DFT results

In experiments on Au2ZrIn (Fm-3m), a = 6.73 Å (diffraction). At the RPBE level, Heusler Au2ZrIn (Fm-3m) shows a cell length a of 6.876 Å.